Calculations on ZrMn2 Laves phase (no spin) with DFT-PBEsol yield a lattice constant a of 4.853 Å, a lattice constant c of 8.073 Å, a density of 8.111 g/cm³ and a mean distance to the nearest neighbour of 2.552 Å. As measured, ZrMn2 (C14, P63/mmc) has a = 5.026, c = 8.258 Å.

With DFT-PBE, we obtain for ordered Cs3Cd0.5Zn0.5Br5 (I-42m) (+2% biaxial strain in the (001) plane) a lattice constant a of 10.09 Å, a lattice constant c of 15.48 Å, a density of 3.742 g/cm³, a mean distance to the nearest neighbour of 3.046 Å, a shortest distance from Br to its first shell of neighbours of 2.441 Å and a longest distance from Br to its first shell of neighbours of 4.596 Å.

With DFT-PBE, we obtain for TiSi2C3 (P3m1) (+2% uniaxial strain along [0001]) a lattice constant a of 3.154 Å, a lattice constant c of 16.05 Å, a density of 3.363 g/cm³, a mean distance to the nearest neighbour of 1.936 Å, a shortest distance from C to its first shell of neighbours of 1.895 Å and a longest distance from C to its first shell of neighbours of 2.127 Å.

Calculations on ordered W0.375Mo0.625N (P3m1) (+3% biaxial strain in the (0001) plane) with DFT-PBE yield a lattice constant a of 5.918 Å, a lattice constant c of 5.587 Å, a density of 11.20 g/cm³, a mean distance to the nearest neighbour of 2.174 Å, a shortest distance from N to its first shell of neighbours of 2.164 Å and a longest distance from N to its first shell of neighbours of 2.272 Å.

Calculations on perovskite BaZrS3 with DFT-PBEsol yield a lattice constant a of 7.082 Å, a lattice constant b of 9.934 Å, a lattice constant c of 6.949 Å, a density of 4.412 g/cm³, a mean distance to the nearest neighbour of 2.648 Å and a shortest distance from Ba to its first shell of neighbours of 3.141 Å. In experiments on BaZrS3 (Pnma), a = 7.06, b = 9.981, c = 7.025 Å (on the paper's own axes).

Calculations on ordered Sn0.5Ge0.5Te (R-3m) with DFT-r2SCAN yield a lattice constant a of 4.360 Å, a lattice constant c of 21.45 Å, a density of 6.300 g/cm³ and a mean distance to the nearest neighbour of 3.053 Å.

Calculations on a sheet of FeCrO4 with DFT-PBEsol yield a lattice constant a of 2.818 Å, a lattice constant b of 4.925 Å, a mean distance to the nearest neighbour of 1.881 Å and a height between the outermost atoms of 1.899 Å.

Calculations on GaAlN2 (C2/m) with DFT-r2SCAN yield a lattice constant a of 10.51 Å, a lattice constant b of 3.300 Å, a lattice constant c of 5.718 Å, a density of 4.960 g/cm³, a mean distance to the nearest neighbour of 1.901 Å and a β of the conventional cell of 122.6 °.